Computed values

demicheleite-(I) (BiSI); r2SCAN+D4; formation enthalpy -0.50 eV atom⁻¹ [experimental value: formation enthalpy -120 kJ/mol (at 298 K, by electromotive force measurements)]
KSi2P3 (space group C2/c, #15), r2SCAN-optimized structure; r2SCANh; calculated smallest valence-to-conduction band separation at the same k-point 1.83 eV
Li3NiCoMnO6 (space group C2); optB86b-vdW; mean atomic volume 8.4 Å^3/atom
spinel ZnGa2O4 (space group Fd-3m); PBE+D3; formation enthalpy -1.82 eV atom⁻¹
magnetite (Fe3O4); r2SCAN+U; calculated electronic band gap 0.46 eV
Ba2SmInTe5 (space group Cmc2_1, #36), using the r2SCAN-rVV10 relaxed structure; HSE (remark: 4f levels left out); calculated electronic band gap 1.35 eV
D-type Er2S3; GGA-PBE; mean atomic volume 23.4 Å^3/atom [experimental value: volume 22.95 Å³/atom (diffraction)]
Cs2CdGe3S8 (space group P212121); revPBE+D3; mean atomic volume 27.7 Å^3/atom [experimental value: volume 28.32 Å³/atom (293 K, diffraction)]
NaInO2 (space group R-3m, #166); revPBE; mean atomic volume 13.3 Å^3/atom
Cs2Cd3Te4 (space group Ibam, #72), using the r2SCAN-rVV10 relaxed structure; G₀W₀@r2SCAN, plus r2SCAN's shift by spin-orbit coupling; calculated smallest valence-to-conduction band separation at the same k-point 2.76 eV [experimental value: band gap 2.45 eV (single crystal, direct, undoped)]
GdIr2 (space group Fd-3m); r2SCAN+rVV10; total magnetic moment per atom 2.35 Bohr magnetons per atom [experimental value: saturation moment per atom 2.3 μB (MgCu2 type, 0 K)]
LuNi2B2C (space group I4/mmm, #139); AM05; bulk modulus 207 GPa
Pd(IO3)2 (space group Pbca, #61); RPBE (remark: it relaxed far from the starting structure); unit-cell parameter a 6.930 angstrom; lattice parameter b 7.248 angstrom; c-axis lattice parameter 15.259 angstrom [experimental value: a = 5.839, b = 6.037, c = 15.071 Å (293 K, diffraction, on the paper's own axes)]
TlCl (space group Pm-3m); vdW-DF2; calculated smallest valence-to-conduction band separation at the same k-point 2.33 eV [experimental value: smallest direct gap 3.41 eV (CsCl structure, 4.2 K, X6+ to X6-)]
CdCl2-type NiCl2 (space group R-3m, #166), at the r2SCAN+U+rVV10 geometry; r2SCAN+U+rVV10 with independent particles and HSE06's gap, where absorption reaches 1 per μm (remark: by direct transitions alone, 0.32 eV above the indirect gap); calculated optical bandgap 4.56 eV [experimental value: band gap 4.7 eV]
URu2Si2 (space group I4/mmm); r2SCAN+D4 (remark: without LO-TO splitting); maximum zone-center phonon frequency (no LO-TO splitting) 426 cm⁻¹ [experimental value: highest zone-centre phonon 434 cm⁻¹ (body-centred tetragonal, single crystal, 300 K, Raman scattering)]